Simulation summary

RbCdSb (space group P4/nmm), +1.2% biaxial strain in the (001) plane by r²SCAN → cell volume per atom 35.0 Å^3/atom
BaGa$_2$Al$_2$ (space group Imm2) by MACE-MPA-0 (machine-learned potential) → cell volume per atom 23.4 Å^3/atom
Sn$_2$GePb$_7$ (space group Imm2) by DFT-LDA → cell volume per atom 34.7 Å^3/atom
Zr$_3$GeO$_8$ (space group I$\bar{4}$2m), -0.5% uniaxial strain along [100] by SevenNet-l3i5+D3(BJ) (machine-learned potential) → cell volume per atom 11.2 Å^3/atom [measured: unstrained Zr3GeO8 (I-42m): volume = 10.91 Å³/atom (diffraction)]